- GeZr2O6 (space group C2): mBJ (remark: doubtful) directional harmonic mean hole mass ⟨1/mh*⟩⁻¹ 4.359 mₑ
- B₃Sb₂As (space group Imm2), +0.75% biaxial strain parallel to (001): LDA directional harmonic mean hole mass ⟨1/mh*⟩⁻¹ 0.229 mₑ, energy relative to the unstrained structure 1.399 meV atom⁻¹, average in-plane stress (σxx + σyy)/2 (tensile > 0) 1.850 GPa
- Ga₂Al₃P₂As₃ (space group Imm2): revTPSS directional harmonic mean hole mass ⟨1/mh*⟩⁻¹ 0.240 mₑ
- hafnium tungsten oxide HfWO₅ (space group Pmn2₁): LDA (remark: doubtful) directional harmonic mean hole mass ⟨1/mh*⟩⁻¹ 1.197 mₑ
- LiAgAu2I8 (space group P-1): r²SCAN (remark: doubtful: the gap is so narrow that the bands may be inverted) directional harmonic mean hole mass ⟨1/mh*⟩⁻¹ 1.099 mₑ
- alpha-gallia (space group R3̄c), under uniaxial strain of +1% in the [0001] direction: r²SCAN directional harmonic mean hole mass ⟨1/mh*⟩⁻¹ 1.330 mₑ, energy relative to the unstrained structure 0.905 meV atom⁻¹, longitudinal stress in uniaxial tension (+) or compression (−) 3.151 GPa
- InAl3P2As2 (space group Pmm2): PBEsol directional harmonic mean hole mass ⟨1/mh*⟩⁻¹ 0.247 mₑ
- indium gold sulfide InAuS₃ (space group Cc): LDA (remark: doubtful) directional harmonic mean hole mass ⟨1/mh*⟩⁻¹ 1.424 mₑ
- magnesium cadmium oxide MgCd₃O₄ (space group P4̄3m): PBEsol (remark: doubtful) directional harmonic mean hole mass ⟨1/mh*⟩⁻¹ 2.401 mₑ
- titanium tin oxide TiSnO₄ (space group Pnc2), under uniaxial strain of -2.4% in the [010] direction: GLLB-SC (remark: doubtful) directional harmonic mean hole mass ⟨1/mh*⟩⁻¹ 1.823 mₑ
- orthorhombic calcium chloride (space group Pnnm): PBEsol directional harmonic mean hole mass ⟨1/mh*⟩⁻¹ 3.198 mₑ
- gallium aluminum indium phosphide Ga₆AlInP₈ (space group Pm), under uniaxial strain of -0.8% in the [010] direction: PBE+D3(BJ) directional harmonic mean hole mass ⟨1/mh*⟩⁻¹ 0.222 mₑ
- hafnium titanium oxide HfTi₃O₈ (space group C2/m), under uniaxial strain of -1.6% in the [001] direction: PBE directional harmonic mean hole mass ⟨1/mh*⟩⁻¹ 3.041 mₑ, energy relative to the unstrained structure 1.329 meV atom⁻¹, longitudinal stress in uniaxial tension (+) or compression (−) -2.298 GPa
- wurtzite ZnS (space group P63mc): PBEsol directional harmonic mean hole mass ⟨1/mh*⟩⁻¹ 0.427 mₑ [experimental value: hole mass = 1.4 m_e (along c, top)]
- W₂SSe₃, free-standing 2D crystal, uniaxially strained in-plane by +1%, normal to a shortest lattice vector: r²SCAN directional harmonic mean hole mass ⟨1/mh*⟩⁻¹ 0.413 mₑ, energy relative to the unstrained structure 1.169 meV atom⁻¹, σ2D (uniaxial, tensile positive) 1.247 N/m
- Zn₂SnGeO₆ (space group R3): revPBE+D3(BJ) (remark: doubtful) directional harmonic mean hole mass ⟨1/mh*⟩⁻¹ 2.667 mₑ
- molybdenum ditelluride, free-standing 2D crystal, uniaxially strained in-plane by -1.6%, normal to a shortest lattice vector: LDA directional harmonic mean hole mass ⟨1/mh*⟩⁻¹ 0.677 mₑ, energy relative to the unstrained structure 2.605 meV atom⁻¹, σ2D (uniaxial, tensile positive) -1.486 N/m
- hafnium zirconium titanium oxide Hf₂ZrTiO₈ (space group P4̄2m), -1.5% biaxial strain parallel to (001): PBE (remark: doubtful) directional harmonic mean hole mass ⟨1/mh*⟩⁻¹ 2.529 mₑ, energy relative to the unstrained structure 6.880 meV atom⁻¹
- WSSe (space group Cm), -1.6% biaxial strain parallel to (100): GFN1-xTB (tight binding) (remark: doubtful) directional harmonic mean hole mass ⟨1/mh*⟩⁻¹ 1.088 mₑ
- GeSiO₄ (space group C2), +1.5% biaxial strain parallel to (001): LDA (remark: doubtful) directional harmonic mean hole mass ⟨1/mh*⟩⁻¹ 3.140 mₑ
- gallium lutetium oxide GaLuO₃ (space group C2/m): PBE directional harmonic mean hole mass ⟨1/mh*⟩⁻¹ 2.401 mₑ
- lead hafnium zirconium oxide Pb₂HfZrO₆ (space group P4/mmm): r2SCAN+rVV10 (remark: doubtful) directional harmonic mean hole mass ⟨1/mh*⟩⁻¹ 0.497 mₑ
- SrPbZrTiO₆ (space group Pm): PBE (remark: doubtful) directional harmonic mean hole mass ⟨1/mh*⟩⁻¹ 1.742 mₑ
- HAlO2 (space group Pa-3): r²SCAN directional harmonic mean hole mass ⟨1/mh*⟩⁻¹ 1.135 mₑ
- Na₆Cl₅Br (space group Cmmm), ε_biax = -1.5% in the (010) plane, all other strains zero: r²SCAN directional harmonic mean hole mass ⟨1/mh*⟩⁻¹ 1.376 mₑ
- tungsten molybdenum sulfide WMo₃S₈, free-standing 2D crystal: GLLB-SC (remark: doubtful) directional harmonic mean hole mass ⟨1/mh*⟩⁻¹ 2.394 mₑ
- Ge₃Si₃N₈ (space group P3): PBEsol (remark: doubtful) directional harmonic mean hole mass ⟨1/mh*⟩⁻¹ 1.397 mₑ
- Zn₃SSeTe (space group P3m1): PBE directional harmonic mean hole mass ⟨1/mh*⟩⁻¹ 0.209 mₑ, Hill-averaged shear modulus GH 26.19 GPa, Hill-averaged Young's modulus 67.62 GPa, elastic constant C11 93.72 GPa, elastic constant C12 35.18 GPa
- Ge₅Si₉ (space group Cm): PBE directional harmonic mean hole mass ⟨1/mh*⟩⁻¹ 0.165 mₑ
- GeSi₅N₈ (space group Pm), +3% biaxial strain parallel to (001): PBE+D3(BJ) directional harmonic mean hole mass ⟨1/mh*⟩⁻¹ 1.015 mₑ
- yttrium(III) oxide (space group P2₁/m), +1.5% biaxial strain parallel to (010): PBEsol directional harmonic mean hole mass ⟨1/mh*⟩⁻¹ 1.196 mₑ, energy relative to the unstrained structure 6.119 meV atom⁻¹, average in-plane stress (σxx + σyy)/2 (tensile > 0) 4.908 GPa
- indium molybdenum oxide In₂MoO₆ (space group P4₂/mnm): r²SCAN directional harmonic mean hole mass ⟨1/mh*⟩⁻¹ 1.945 mₑ, Hill-averaged shear modulus GH 74.64 GPa, Hill-averaged Young's modulus 198.0 GPa, elastic constant C11 230.7 GPa, elastic constant C12 171.6 GPa